We ran MS2 on fluorite-type LuH2 (Fm-3m) and found that its atomic volume is 10.3 A^3/atom. When it is measured, the volume is 10.62 Å³/atom (diffraction). When Ni2Sn2O7 (Fd-3m) is calculated with PBE+U, the atomic volume is 10.8 A^3/atom. When AlNbO4 (P-4m2) is calculated with PBEsol (remark: doubtful), the directional harmonic mean hole mass ⟨1/m_h*⟩⁻¹ is 1.020 m0. When BiMnO3 (R3) is calculated with PBE (remark: not the ground state), the theoretical density is 8.186 g/cm³, the average nearest-neighbour interatomic distance is 2.036 Å, the unit-cell edge length a is 5.615 Å, the c-axis length is 13.90 Å and the average distance from the Mn site to its 6 nearest neighbors is 2.049 Å. As measured, BiMnO3 (perovskite) has a density of 8.43 g/cm³ (from unit-cell volume). We ran HSE06@PBE on AlNO4 (P3121) and found that its calculated energy gap is 7.85 eV. When CsGeBrI2 (Cm) is calculated with MACE-MPA-0 (machine-learned potential), the lowest optical phonon frequency at Γ (imaginary shown as negative) is 19.47 cm^-1. We ran PBE on SnSiO4 (Pmmm) (at 5 GPa) and found that its effective mass of electrons is 0.26 m0. When GaAlNP (P3m1) is calculated with PBEsol, the atomic volume is 15.0 A^3/atom. When Ni6Si2Ge (P-6) (at 15 GPa) is calculated with PBEsol, the theoretical density is 8.631 g/cm³, the average nearest-neighbour interatomic distance is 2.298 Å, the smallest first-neighbour distance of nickel is 2.258 Å and the ΔV/V_0 is -6.554 %. We ran PBEsol on MnCoPd3Ni3 (P-4m2) and found that its atomic volume is 12.4 A^3/atom. We ran r2SCAN+D3(BJ)-ATM on LiCa3MgB3N6 (R-3m) and found that its average electronic part of the relative permittivity is 4.162, its n_avg (long-wavelength limit, mean over directions) is 2.040 and its birefringence (n_e − n_o) is -0.033. When CoPd (P3m1) (-1% biaxial strain in the (11-20) plane) is calculated with PBE, the lattice strain Δd/d_0 of the (11-20) planes is 1.063 %. We ran PBE on CdZnTe2 (P3m1) (+0.8% biaxial strain in the (0001) plane) and found that its effective mass of electrons is 0.06 m0. We ran r²SCAN on HfSnO4 (P4/mmm) (at 8 GPa) and found that its atomic volume is 10.5 A^3/atom. When SiC (P3m1) is calculated with PW91, the calculated energy gap is 0.00 eV. Experimentally, SiC (4H polytype, P63mc) has a band gap of 3.26 eV. We ran PBEsol on YSc2Al3N6 (Amm2) and found that its formation enthalpy is -1.46 eV per atom.